First-principles data

MnCd3O4 (P4/mmm); revPBE; net magnetization: 0.00 μB per atom
CdO5V2 (Pmmn); r2SCAN; net magnetization: 0.00 μB per atom
Cs2MnTe2 (Ibam), -3% uniaxial strain along [010]; HSE06; net magnetization: 1.00 μB per atom
MoFe2B4 (Immm), +0.75% uniaxial strain along [001]; LDA (VWN); net magnetization: 0.19 μB per atom
L12 Fe3Pt (Pm-3m); r²SCAN+rVV10; net magnetization: 2.34 μB per atom; vs measured: Fe0.75Pt0.25 (alloy, Fm-3m): saturation moment per atom = 2.2 μB (magnetization)
Ir3O6V (R3); LDA; net magnetization: 0.20 μB per atom
CaMnO3 (Pnma); HSE06 (remark: not the ground state); net magnetization: 0.60 μB per atom
Fe2Mn5O12Sb (Cm); PBE+U; net magnetization: 0.30 μB per atom
Co3Pt2Ni3 (P4mm); PBEsol; net magnetization: 1.00 μB per atom
CoAg (P3m1); optB88-vdW; net magnetization: 0.81 μB per atom
S7SeVW3 (P3m1), (0001) plane strained biaxially by +1%; PBE; net magnetization: 0.07 μB per atom
L12 Ni3Fe (Pm-3m); LDA; net magnetization: 1.16 μB per atom; vs measured: saturation moment per atom = 1.183 μB (magnetic induction)
Cs2F6Mn (Fm-3m); PBE0; net magnetization: 0.33 μB per atom
Mn2FeCo (P4mm), +1.5% biaxial strain in the (110) plane, other dimensions held; PW91; net magnetization: 1.71 μB per atom
Nb2O8VW (Pmmm); r2SCAN; net magnetization: 0.25 μB per atom
F7Fe2Tl2 (Imma); PBE+U; net magnetization: 0.09 μB per atom
RhCoAs (Pnma), +1.2% uniaxial strain along [010]; PBEsol; net magnetization: 0.12 μB per atom
CoGe (P-3m1); r2SCAN; net magnetization: 0.84 μB per atom
BeFeNi2 (P4/mmm); PBE; net magnetization: 0.79 μB per atom
Fe2MnNi7Pd2 (P4mm), +2% biaxial strain parallel to (001), zero out-of-plane strain; PBEsol; net magnetization: 1.19 μB per atom
AlCoRhTi (Pmmm); LDA (VWN); net magnetization: 0.06 μB per atom
NbO6PbTi2 (P4/mmm); PBE (remark: doubtful); net magnetization: 0.26 μB per atom
AgMnF5 (Immm); r2SCAN; net magnetization: 0.43 μB per atom
Fe2Pt3Ni3 (Cmmm), at 20 GPa; r2SCAN; net magnetization: 1.27 μB per atom